First-principles data

| Crystal | Symmetry | Case | Functional | Remark | Refractive index (RI) | Optical birefringence | experiment |
|---|---|---|---|---|---|---|---|
| alpha-cesium chloride | #221 | on the r2SCAN+rVV10 structure | DFT (PBEsol) | on the structure from r²SCAN+rVV10, of the electrons alone, at long wavelengths | 1.72 | 0.000 | refractive index = 1.6418 (at 589 nm) |
| monoclinic neodymium phosphate | - | - | DFT-LDA | of the electrons alone, at long wavelengths | 1.89 | 0.0755 | refractive index = 1.793 (monazite, at 589 nm, least principal value, natural mineral) |
| MgAl2O4 spinel | Fd-3m | - | PBE0 | of the electrons alone, at long wavelengths | 1.69 | 0.000 | refractive index = 1.72 (mean index) |
| trirutile-type nickel tantalate | - | - | RPBE | of the electrons alone, at long wavelengths | 2.53 | 0.0825 | - |
| Ca2AlTaO6 | P21/c | - | revPBE | of the electrons alone, at long wavelengths | 2.07 | 0.0158 | - |
| rock-salt barium sulfide | #225 | - | DFT-LDA | of the electrons alone, at long wavelengths | 2.26 | 0.000 | refractive index = 2.155 (at 589 nm, 298 K) |
| cubic perovskite strontium germanate | - | - | DFT (PBEsol) | of the electrons alone, at long wavelengths | 2.23 | 0.000 | - |
| ceria (CeO2) | #225 | on the r2SCAN structure | r2SCAN with spin-orbit coupling, by independent particles and with the shift to HSE06's gap, at long wavelengths | - | 2.39 | 0.000 | refractive index = 2.4 |
| scheelite-type barium tungstate | #88 | - | PBE0 | of the electrons alone, at long wavelengths | 1.77 | 0.00244 | refractive index = 1.84 (tetragonal, at 1064 nm) |
| B3 aluminum antimonide | - | - | RPBE | of the electrons alone, at long wavelengths | 3.45 | 0.000 | refractive index = 3.4 (approximate) |
| herzenbergite (tin monosulfide) | - | on the r2SCAN+rVV10 structure | HSE06 hybrid DFT | on the structure from r²SCAN+rVV10, of the electrons alone, at long wavelengths | 3.45 | 0.259 | SnS (Pnma): refractive index = 3.6 (single crystal, doped, infrared reflectivity) |
| eulytite-type bismuth germanate | - | on the r2SCAN+D4 structure | r2SCAN meta-GGA | of the electrons alone, at long wavelengths | 2.06 | 0.000 | refractive index = 2.15 (undoped) |
| columbite magnesium niobate | - | - | BLYP | of the electrons alone, at long wavelengths | 2.19 | 0.219 | - |
| monoclinic Bi4O9B2 | #14 | - | RPBE | it relaxed far from the starting structure; of the electrons alone, at long wavelengths | 2.20 | 0.0583 | - |
| orthorhombic yttrium orthoferrite | - | on the r2SCAN+D3 structure | HSE06 hybrid DFT | on the structure from r²SCAN+D3, of the electrons alone, at long wavelengths | 2.23 | 0.0497 | size of the birefringence = 0.034 (single crystal, n_a - n_b, light along c, wavelengths 1100-1800 nm; later compensator data somewhat smaller, polarization rotation spectrum) |
| wolframite-type magnesium molybdate | - | - | r2SCAN meta-GGA | of the electrons alone, at long wavelengths | 2.12 | 0.260 | MgMoO4 (C2/m): refractive index = 1.83 (powder, at 589 nm, middle principal value, grain immersion in white light) |